## cubic SrZrO3 (space group Pm-3m)
r2SCAN meta-GGA results
enthalpy of formation: -3.6 eV/atom
measured: SrZrO3 (orthorhombic perovskite, Pnma): formation enthalpy -1768 kJ/mol (powder, 298.15 K, emf third-law analysis combined with binary oxide data)

## MoRh3Zr2 (space group #166), +3% (0001) biaxial strain
GGA-PBE results
unit cell dimension a: 5.505 angstrom
unit cell dimension c: 12.12 angstrom
density: 9.193 g/cm^3
average nearest-neighbor distance ⟨d_NN⟩: 2.697 angstrom
shortest Zr–neighbor distance in the first coordination shell: 2.949 angstrom
distance from Zr to its farthest first-shell neighbor: 3.311 angstrom

## AuLi2Sn (space group #216)
GGA-PBEsol results
enthalpy of formation: -0.6 eV/atom

## ordered In0.25Ga0.75Se0.5S0.5 (space group #156), (10-10) plane strained biaxially by +3.6%, remaining dimensions unchanged
PBE+D3(BJ) results
average nearest-neighbor distance ⟨d_NN⟩: 2.463 angstrom
shortest S–neighbor distance in the first coordination shell: 2.396 angstrom
distance from S to its farthest first-shell neighbor: 2.526 angstrom

## L10 FePt (space group P4/mmm), +0.8% biaxial strain in the (001) plane
WC results
density of states N(E) averaged over approximately E_F ± 0.2 eV: 0.658 states/eV per atom
mean carrier speed at the Fermi energy: 4.926 10⁵ m/s
spin polarization around the Fermi energy: -38.53 %
maximum spin magnetic moment on a single atom: 2.842 μB
energy relative to the unstrained structure: 1.928 meV/atom
avg. in-plane stress (+ = tension): 2.627 GPa
measured: FePt (P4/mmm): ordered moment 2.8 μB (for Fe, by neutron diffraction, on a bulk sample)

## FeIrPd2 (space group Fm-3m)
MACE-MPA-0 (machine-learned potential) results
enthalpy of formation: 0.2 eV/atom

## ordered PbSe0.5Te0.5 (space group #123)
PET-OMat-S (machine-learned potential) results
enthalpy of formation: -0.5 eV/atom

## AgAl4Cu (space group #123)
GGA-PBE results
density: 4.312 g/cm^3
average nearest-neighbor distance ⟨d_NN⟩: 2.540 angstrom
unit cell dimension a: 4.112 angstrom
unit cell dimension c: 6.363 angstrom
⟨d⟩ from the Ag site to its 10 NNs: 2.792 angstrom

## Pb2ZrTiO6 (space group I4/m), -1.5% biaxial strain in the (001) plane
GGA-PBEsol results
lattice strain perpendicular to the (001) planes: 1.237 %

## V2C (space group Fd-3m)
GGA-PBEsol results
cell volume per atom: 11 Å³/atom
measured: V2C (Pbcn): volume 10.99 Å³/atom (diffraction)

## Mn2O6W (space group #64)
PBE+U results
maximum spin magnetic moment on a single atom: 4.160 μB

## BiLa4Sb3 (space group #221), -0.75% axial strain in the [001] direction
PBE+D3(BJ) results
cell volume per atom: 34 Å³/atom

## BaAl2SnO6 (space group R32)
GGA-PBEsol results
remark: doubtful: the gap is so narrow that the bands may be inverted
electron effective mass m*: 0.16 m_0

## C, sheet, under an in-plane biaxial strain of +1.2%
GFN1-xTB (tight binding) results
energy relative to the unstrained structure: 10.93 meV/atom
average in-plane stress (tensile positive): 5.421 N/m

## EuPd2Ge2 (space group P4/nmm)
PET-OMat-S (machine-learned potential) results
remark: without LO-TO splitting
ω_max(Γ): 214 cm-1

## O6SnSr2Zr (space group #87)
SevenNet-0 (machine-learned potential) results
lowest zone-centre optic mode frequency (negative when imaginary): -84.38 cm-1

## SrTiO3 (space group Amm2), +1% biaxial strain in the (010) plane
GGA-PBE results
cell volume per atom: 13 Å³/atom
measured: unstrained SrTiO3 (Pm-3m): volume 11.85 Å³/atom (diffraction)

## laffittite (AgAsHgS3), +1.6% (010) biaxial strain
GGA-PBE results
energy relative to the unstrained structure: 1.807 meV/atom
avg. in-plane stress (+ = tension): 0.809 GPa

## 1T-Se2Sn, (0001) plane strained biaxially by -1.5%, remaining dimensions unchanged
MACE-MPA-0+D3(BJ) (machine-learned potential) results
lowest zone-centre optic mode frequency (negative when imaginary): 119.8 cm-1

## InBr, sheet
DFT-LDA results
CBM depth below vacuum: 3.0 eV

## NaPZn (space group #129), +3% axial strain in the [001] direction
PBE+D3 results
cell volume per atom: 19 Å³/atom

## ClCsI2Pb (space group #47)
GGA-PBEsol results
theoretical lowest direct band-gap energy E_dir: 2.273 eV

## Ag3Br2Cl2Cu (space group #166)
PET-OMAD-S (machine-learned potential) results
c11: -0.17 GPa
c12: 114.5 GPa
c13: 52.57 GPa
c33: 70.25 GPa
c44: 11.22 GPa

## SiGe (space group Pmma)
GFN1-xTB (tight binding) results
cell volume per atom: 23 Å³/atom

## ordered Hf0.5Ti0.5NbN2 (space group #25), +1.5% (001) biaxial strain
GGA-PBEsol results
cell volume per atom: 11 Å³/atom

## LaNi3Pb2 (space group #191)
PET-OMat-S (machine-learned potential) results
lowest zone-centre optic mode frequency (negative when imaginary): -68.95 cm-1

## BaGe3O9Sr2 (space group #123)
rigid-ion Morse (force field) results
cell volume per atom: 11 Å³/atom

## beta-N4Si3, -1% (10-10) biaxial strain
PET-OMat-S+D3(BJ) (machine-learned potential) results
energy relative to the unstrained structure: 3.063 meV/atom
avg. in-plane stress (+ = tension): -4.782 GPa

## RuCoNi (space group I4mm)
WC results
remark: doubtful
magnetization M: 0.3 μB/atom

## GeTiW (space group #189), at a pressure of 12 GPa
PET-OMAD-S (machine-learned potential) results
cell volume per atom: 15 Å³/atom

## ThCr2Si2-type SrPd2Sb2 (space group I4/mmm), +0.75% biaxial strain in the (001) plane
PET-MAD-S 1.6 (machine-learned potential) results
energy relative to the unstrained structure: 0.684 meV/atom
avg. in-plane stress (+ = tension): 0.616 GPa

## diamond-cubic Ge
DFT-LDA results
G_Hill: 55.66 GPa
Hill-averaged Young's modulus: 133.2 GPa
ΔE (vs. P43212 phase): -137.9 meV/atom
Voigt-Reuss-Hill Poisson ratio ν_VRH: 0.197
theoretical Vickers hardness (H_v, empirical model): 8.404 GPa
measured: shear modulus 53 GPa, Young's modulus 141 GPa (single crystal), Poisson's ratio 0.28, microindentation hardness 7.644 GPa